First-principles data

Within HSE06@PBE, InGaAsP [Pmn2_1, No. 31] is found to have a calculated smallest valence-to-conduction band gap at the same k-point of 1.250 eV.

MnPtSb [F-43m, No. 216] was studied in r²SCAN, where its magnetic moment per atom equals 1.38 μB per atom. Experiment gives MnPtSb (F-43m) a net moment of 1.37 μB/atom (at 2 K, by SQUID magnetometry, on a single crystal).

HfZrTi2O8 [P422, No. 89] was studied in r²SCAN, where its average electron effective mass equals 3.29 mₑ.

Li2MnO2 [P-3m1, No. 164] (+1% uniaxial strain along [0001]) was studied in LDA, where its calculated electronic band gap equals 0.66 eV.

Ge4SSe2Te [Pm, No. 6] (+2% biaxial strain in the (001) plane, other dimensions held) was studied in PBE0@PBE, where its calculated electronic band gap equals 1.86 eV.

2H-SiGe was studied in LDA, where its cell volume per atom equals 20.6 Å^3/atom.

Ir2Ni [P-3m1] (on the lattice of Co2Ni) was studied in WC, where its D(E) averaged from about 0.2 eV below to about 0.2 eV above EF equals 0.966 states/eV per atom and its average vF equals 5.008 10⁵ m/s.

rocksalt PbSe was studied in LDA (remark: without LO-TO splitting), where its highest Γ-point phonon frequency equals 57 1/cm. Experimentally, PbSe (Fm-3m) has a zone-centre TO phonon of 44 cm⁻¹ (300 K).

alpha-GeTe [R3m] (+2.4% uniaxial strain along [0001]) was studied in GGA-PBEsol, where its cell volume per atom equals 26.6 Å^3/atom. As measured, unstrained GeTe (Fm-3m) has a volume of 26.81 Å³/atom (diffraction).

Zn8S5Se3 [P3m1, No. 156] (-2% biaxial strain in the (0001) plane) was studied in r²SCAN, where its strain perpendicular to the (0001) plane equals 1.217 %.

Sn2GeSiO8 [Pm] (+1.5% biaxial strain in the (001) plane) was studied in GW (G0W0@PBE), where its calculated smallest valence-to-conduction band gap at the same k-point equals 3.089 eV.

Mn3TlTe3 [P6_3/m, No. 176] was studied in GGA-PBEsol, where its cell volume per atom equals 21.9 Å^3/atom.

Within rVV10, InGa3Se4 [P3m1] is found to have a GH of 16.77 GPa, an aggregate Young's modulus Y (VRH) of 42.45 GPa, an elastic tensor component C11 of 77.00 GPa, an elastic tensor component C12 of 22.99 GPa, an elastic tensor component C13 of 13.65 GPa and an elastic tensor component C33 of 37.02 GPa.

ZrTi7Co8 [I4/mmm, No. 139] was studied in GGA-PBE, where its E_form equals -0.37 eV atom⁻¹.

SrRuO3 [Pm-3m, No. 221] (on the lattice of SrHfO3) was studied in LDA, where its D(E) averaged from about 0.2 eV below to about 0.2 eV above EF equals 0.687 states/eV per atom, its spin polarisation in the vicinity of the Fermi level equals 12.78 % and its maximum site-projected spin moment equals 1.095 μ_B. In experiments on unstrained SrRuO3 (perovskite, Pnma), the ordered moment is 1.4 μB (for Ru, neutron diffraction).

ZrPtSe4 [P-3m1, No. 164] was studied in r2SCAN+rVV10, where its E_form equals -1.01 eV atom⁻¹.

TiWPtAl [P4mm, No. 99] was studied in GGA-PBEsol (remark: without LO-TO splitting), where its highest Γ-point phonon frequency equals 333 1/cm.

Within GGA-PBEsol, Cd2Zn2S3Se [P3m1, No. 156] (+1.5% biaxial strain in the (0001) plane) is found to have a cell volume per atom of 23.1 Å^3/atom.

Within r2SCAN+rVV10, rocksalt SnSb (+2.4% biaxial strain in the (001) plane) is found to have a lowest Γ-point phonon frequency excluding acoustic modes (imaginary reported as negative) of 16.46 1/cm.

Within GGA-PBEsol, cubic K3Bi [Fm-3m] (-1% uniaxial strain along [110]) is found to have a lowest Γ-point phonon frequency excluding acoustic modes (imaginary reported as negative) of 55.08 1/cm.

MnFe2Ni [C2/m, No. 12] was studied in PET-OMat-S (machine-learned potential), where its lowest Γ-point phonon frequency excluding acoustic modes (imaginary reported as negative) equals 126.3 1/cm.

rutile MoO2 (+3.6% uniaxial strain along [001], other dimensions held) was studied in CHGNet 0.3.0 (machine-learned potential), where its E(ε) − E(0) equals 11.26 meV per atom and its σ (uniaxial, tension positive) equals 7.841 GPa.

Cd2SeTe [R3m, No. 160] (+3% biaxial strain in the (0001) plane, other dimensions held) was studied in GGA-PBE, where its E(ε) − E(0) equals 14.37 meV per atom and its average in-plane stress (σxx + σyy)/2 (tensile > 0) equals 2.373 GPa.

Bi2ScAlO6 [P-6m2, No. 187] was studied in GGA-PBEsol, where its reciprocal of the direction-averaged inverse hole effective mass equals 1.401 mₑ.

TaW2Mo [C2/c, No. 15] was studied in PET-OMat-S (machine-learned potential), where its transverse acoustic velocity vT in polycrystalline form equals 2.501 km/s and its Debye temperature ΘD from the average sound velocity equals 327.8 K.

Within r²SCAN, Pb3HfZr2S9 [P3m1, No. 156] is found to have a reciprocal of the direction-averaged inverse hole effective mass of 0.781 mₑ.

Within PBE+D3, Li2SrGeS4 [I-42m, No. 121] (+0.8% biaxial strain in the (001) plane) is found to have a cell volume per atom of 21.2 Å^3/atom. As measured, unstrained Li2SrGeS4 (I-42m) has a volume of 20.73 Å³/atom (293 K, diffraction).

YScInN3 [I4mm, No. 107] (-2% biaxial strain in the (100) plane) was studied in PET-OMAD-S (machine-learned potential), where its E(ε) − E(0) equals 12.19 meV per atom and its average in-plane stress (σxx + σyy)/2 (tensile > 0) equals -7.812 GPa.

Within vdW-DF-cx, Cd2SSe [P-4m2, No. 115] (-3% biaxial strain in the (001) plane) is found to have a lowest Γ-point phonon frequency excluding acoustic modes (imaginary reported as negative) of 33.64 1/cm.

HfSTe [P63mc] was studied in LDA, where its E_form equals -1.10 eV atom⁻¹.

HfGeO4 [Pnc2] was studied in PBE0@PBE, where its calculated electronic band gap equals 5.49 eV.

SnSi2Ge3 [I-4m2, No. 119] was studied in LDA, where its calculated smallest valence-to-conduction band gap at the same k-point equals 0.255 eV.